1. As4 In5 N1 in I$\bar{4}$m2: vdW-DF (remark: without LO-TO splitting) highest-frequency Γ mode without LO–TO splitting 338 cm-1
2. Ni (nickel): r2SCAN elastic Debye temperature θ$_D$ 520.3 K [lab value: Debye temperature = 450 K (low-temperature value)]
3. I2 Nb1 Se16 Ta3 in F222, uniaxial [001] strain of +1%: PBEsol cell length a 12.75 angstrom, b 13.28 angstrom, cell length c 13.51 angstrom, density ρ 6.251 g/cc, nearest-neighbor distance averaged over all atoms 2.523 angstrom, minimum first-shell distance around Ta 2.581 angstrom
4. YNi$_2$B$_2$C (yttrium nickel borocarbide) in I4/mmm, at 5 GPa: PBE cell length a 3.510 angstrom, cell length c 10.33 angstrom, density ρ 6.258 g/cc, nearest-neighbor distance averaged over all atoms 1.847 angstrom, minimum first-shell distance around C 1.486 angstrom, longest center-to-vertex distance in the C coordination polyhedron 1.486 angstrom [lab value: YNi2B2C (I4/mmm) at ambient pressure: a = 3.526 Å (298 K)]
5. NiTe (nickel monotelluride) in P6$_3$/mmc: PBE density of electronic states g(E) within roughly 0.2 eV on either side of the Fermi level 0.586 states/eV per atom
6. O7 Rb4 V2 in C2/m: PBE+U cell length a 10.83 angstrom, b 6.581 angstrom, cell length c 7.660 angstrom, β angle of the conventional unit cell 102.3 deg
7. Cd1 Se2 Zn1 in P3m1, uniaxial [1$\bar{1}$00] strain of -2%: HSE06@PBE calculated VBM–CBM gap 1.57 eV [lab value: unstrained Cd1 Se2 Zn1 (alloy, F-43m): band gap = 2.1 eV (experimental value quoted from Adachi's 2009 compilation)]
8. Ga1 In1 S6 Sc2 in R3: SevenNet-0 (machine-learned potential) average volume per atom 21.0 A^3/atom
9. κ-AlCo$_3$C: PBEsol average volume per atom 10.0 A^3/atom
10. Cu5 Gd1 Sn1 in Pnma: PBE+U cell length a 8.308 angstrom, b 5.047 angstrom, cell length c 10.64 angstrom
11. infinite-layer CaFeO$_2$ in P4/mmm: PBEsol polycrystalline longitudinal elastic wave velocity v$_l$ 7.165 km/s, transverse elastic wave velocity in the polycrystal 4.244 km/s, elastic Debye temperature θ$_D$ 623.2 K
12. caesium silver antimony bromide double perovskite in Fm$\bar{3}$m, (001) in-plane biaxial strain of -3%, no out-of-plane cell relaxation: HSE06@PBE calculated VBM–CBM gap 1.36 eV [lab value: unstrained Cs2AgSbBr6 (double perovskite, Fm-3m): band gap = 1.64 eV (indirect)]
13. CsLuF4 in R-3m, on the lattice of RbLuF4: PBEsol ε$_s$ 10.8
14. Mo1 Si4 W1 in Cmmm: PBE average volume per atom 13.6 A^3/atom
15. Mo1 S4 Zr1 in Cmmm: r2SCAN density of electronic states g(E) within roughly 0.2 eV on either side of the Fermi level 0.765 states/eV per atom
16. elpasolite caesium lithium yttrium chloride in Fm$\bar{3}$m, uniaxial [110] strain of +1%: r2SCAN (remark: doubtful) directional harmonic mean hole mass ⟨1/m$_h$*⟩⁻¹ 1.625 m₀
17. Mo1 O6 W1 in Pmm2, at 5 GPa: PBE longest center-to-vertex distance in the W coordination polyhedron 1.900 angstrom, (V − V$_0$)/V$_0$ -3.686 %
18. Al3 As4 In2 N1 in Cm: r2SCAN average volume per atom 22.0 A^3/atom
19. Hf2 Se6 Ti1 in R$\bar{3}$, uniaxial [11$\bar{2}$0] strain of +1.2%: PBE+D3(BJ) average volume per atom 23.2 A^3/atom
20. Bi1 Sb1 Te2 in P3m1, (0001) in-plane biaxial strain of -3.6%, no out-of-plane cell relaxation: PBE+D3(BJ) strain energy E$_s$ 29.50 meV per atom, average in-plane stress (tensile positive) -4.392 GPa
21. Li8O3S in P-42m: PBEsol0 calculated VBM–CBM gap 4.34 eV
22. YGaN2 in P4/mmm: PW91 (remark: doubtful) density of electronic states g(E) within roughly 0.2 eV on either side of the Fermi level 0.142 states/eV per atom
23. Lu1 O6 Sc2 Ti1 in R32: PBE formation enthalpy -3.13 eV/atom
24. Si8 Ta1 Ti4 Zr3 in Pmm2: revPBE average volume per atom 16.4 A^3/atom
25. Au2Ga2SbBi3 in Pm: PBEsol average distance from the Au site to its 12 nearest neighbors 3.235 angstrom
26. C1 Nb1 O1 W1 in Pmma: PET-MAD-S 1.6 (machine-learned potential) average volume per atom 11.1 A^3/atom
27. As1 Te1 in Fm$\bar{3}$m, (111) in-plane biaxial strain of -1%: PBEsol cell length a 5.827 angstrom, density ρ 6.800 g/cc, nearest-neighbor distance averaged over all atoms 2.914 angstrom, minimum first-shell distance around As 2.914 angstrom, longest center-to-vertex distance in the As coordination polyhedron 2.914 angstrom, out-of-plane strain ε$_⊥$ for the (111) orientation 1.522 %
28. W2CSi in R-3m: r2SCAN average volume per atom 12.6 A^3/atom
29. c-boron nitride, at 6 GPa: revPBE directional harmonic mean hole mass ⟨1/m$_h$*⟩⁻¹ 0.524 m₀
30. wurtzite cadmium monoxide: PBEsol average volume per atom 16.0 A^3/atom [lab value: CdO (Fm-3m): volume = 12.94 Å³/atom (diffraction)]
31. Co1 Fe1 Ni1 Pd1 in Pmmm: RPBE (remark: doubtful) Fermi velocity averaged over the Fermi surface 3.365 10⁵ m/s
32. Nb1 S6 W2, two-dimensional structure, in-plane strain: +1%, biaxial: r²SCAN+rVV10 WF 5.96 eV